Calculated properties

* CsK2RhO4 (I-42m): r2SCAN meta-GGA quadrupole coupling size (K) 5.72 MHz, highest NQR line (K) 2.86 MHz, field gradient Vzz (Rh) 5.90 ×10²¹ V/m², field gradient's asymmetry (Rh) 0.00, field gradient Vzz (O) 14.4 ×10²¹ V/m², field gradient's asymmetry (O) 0.15
* VCrRhPt (I-4m2): r2SCAN meta-GGA quadrupole coupling size (Cr) 5.79 MHz, highest NQR line (Cr) 2.89 MHz, field gradient Vzz (Rh) 3.50 ×10²¹ V/m², field gradient's asymmetry (Rh) 0.00
* InAsO4·H2O (P-1): r2SCAN meta-GGA quadrupole coupling size (As) 32.6 MHz, highest NQR line (As) 17.6 MHz
* SrPdAl3 (Cmcm): r2SCAN meta-GGA quadrupole coupling size (Pd) 54.9 MHz, highest NQR line (Pd) 16.2 MHz
* C11H10MoNO4Pt (P-1): r²SCAN+rVV10 quadrupole coupling size (Mo) 5.52 MHz, highest NQR line (Mo) 1.47 MHz
* Cs2KSbBr6 (P21/c): r²SCAN+rVV10 quadrupole coupling size (K) 0.620 MHz, highest NQR line (K) 0.321 MHz, field gradient Vzz (Sb) -0.80 ×10²¹ V/m², field gradient's asymmetry (Sb) 0.50, quadrupole coupling size (Sb) 10.5 MHz, highest NQR line (Sb) 3.02 MHz
* EuGa2Sb2O7 (R32): r2SCAN meta-GGA quadrupole coupling size (Ga) 2.71 MHz, highest NQR line (Ga) 1.35 MHz, field gradient Vzz (Sb) -33.0 ×10²¹ V/m², field gradient's asymmetry (Sb) 0.00, quadrupole coupling size (Sb) 433 MHz, highest NQR line (Sb) 130 MHz
* Sr3NbAs3O (Pnma): r²SCAN+rVV10 quadrupole coupling size (O) 0.253 MHz, highest NQR line (O) 0.071 MHz
* K2BO2(OH) (Pnma): r2SCAN meta-GGA quadrupole coupling size (B) 2.46 MHz, highest NQR line (B) 1.32 MHz
* ZrMnPt2 (I4/mmm): r2SCAN meta-GGA quadrupole coupling size (Mn) 2.28 MHz, highest NQR line (Mn) 0.684 MHz
* Y4CoGa (C2/c): r2SCAN meta-GGA quadrupole coupling size (Ga) 29.2 MHz, highest NQR line (Ga) 14.7 MHz
* HfPd12Cu6 (R-3): r2SCAN meta-GGA quadrupole coupling size (Cu) 3.77 MHz, highest NQR line (Cu) 1.95 MHz
* HfZrBi (P4/nmm): r2SCAN meta-GGA quadrupole coupling size (Zr) 31.8 MHz, highest NQR line (Zr) 9.54 MHz, field gradient Vzz (Bi) -2.61 ×10²¹ V/m², field gradient's asymmetry (Bi) 0.01, quadrupole coupling size (Bi) 26.6 MHz, highest NQR line (Bi) 4.43 MHz
* LaGaO3 (P4/mbm): r2SCAN meta-GGA quadrupole coupling size (Ga) 1.86 MHz, highest NQR line (Ga) 0.931 MHz; vs experiment: LaGaO3 (Pnma): quadrupole coupling = 2 MHz (for Ga, for ⁶⁹Ga, by solid-state NMR, on a powder)
* InAlTeO6 (P-31c): r2SCAN meta-GGA quadrupole coupling size (Al) 1.96 MHz, highest NQR line (Al) 0.587 MHz, field gradient Vzz (Te) 3.09 ×10²¹ V/m², field gradient's asymmetry (Te) 0.00, field gradient Vzz (O) 10.6 ×10²¹ V/m², field gradient's asymmetry (O) 0.93
* SrLaMnSbO6 (Pc): r²SCAN+U quadrupole coupling size (La) 56.9 MHz, highest NQR line (La) 12.1 MHz, field gradient Vzz (Mn) 0.46 ×10²¹ V/m², field gradient's asymmetry (Mn) 0.88, quadrupole coupling size (Mn) 3.67 MHz, highest NQR line (Mn) 0.992 MHz